DFT results

At the DFT-HSE06 level, Ga2Al3As2Sb3 [R3m] (at 1.5 GPa) (remark: without LO-TO splitting) shows a maximum zone-center phonon frequency (no LO-TO splitting) of 355 1/cm.

At the DFT-r2SCAN level, O8Pd3 [R-3] shows a lowest zone-centre optic mode frequency (negative when imaginary) of 135.8 1/cm.

At the DFT (LDA) level, AlLiO2 [Pna2_1] (remark: doubtful: it includes the strain energy of another functional's geometry) shows an enthalpy of formation of -3.07 eV per atom. In the lab, AlLiO2 (P41212) shows a formation enthalpy of -1188 kJ/mol (298.15 K, isoperibol solution calorimetry).

According to DFT-r2SCAN, CaS3 [Aea2] has a calculated electronic band gap of 1.16 eV.